Calculations on the (100) surface of Fe3Pt4Ni2 [C2/m] (7.8 Å film) with r²SCAN+rVV10 (remark: doubtful: the result may have an error that comes from the set-up or the analysis) yield a largest atomic spin magnetic moment of 3.321 μB. Calculations on Na2SVO4F3 [P-1] with r²SCAN+rVV10 yield a largest atomic spin magnetic moment of 1.627 μB. Calculations on Mn2AuS4 [Fd-3m] with HSE06 yield a largest atomic spin magnetic moment of 3.737 μB. Experiment gives LuMnO3 (Pnma) an ordered moment of 3.37 μB (for Mn, 8 K, neutron powder diffraction). Calculations on perovskite lutetium manganite with PBEsol yield a largest atomic spin magnetic moment of 3.375 μB. Calculations on a neutral V_{O} center in AlMoSr2O6 [Fm-3m] (supercell of 40 atoms) with r²SCAN (remark: doubtful) yield a largest atomic spin magnetic moment of 1.262 μB. Calculations on Li-aegirine (FeLiSi2O6) [C2/c] with HLE16 (remark: not the ground state) yield a largest atomic spin magnetic moment of 4.048 μB. Calculations on NiCsI3 [P6_3/mmc] with MS-PBEl (remark: not the ground state) yield a largest atomic spin magnetic moment of 1.437 μB. With r²SCAN, we obtain for MoCs2OBr5 (100) [I4mm] (11.2 Å thick layer) a largest atomic spin magnetic moment of 0.475 μB. With PBEsol, we obtain for a P_{S} center (site 2 of 2) in KHS (potassium hydrosulfide) [Pmc2_1] (1 of 8 replaced) (remark: doubtful: differences from other cells or methods may come from unequal k-meshes, smearings or other settings) a largest atomic spin magnetic moment of 0.296 μB. Calculations on orthorhombic bismuth manganite (001) (5.4 Å thick layer) with r²SCAN+rVV10 yield a largest atomic spin magnetic moment of 3.342 μB. Calculations on BiMnCsCl6 [P312] with r²SCAN yield a largest atomic spin magnetic moment of 4.578 μB. Calculations on RuLaCa2O6 [Pc] with TM (remark: not the ground state) yield a largest atomic spin magnetic moment of 1.985 μB.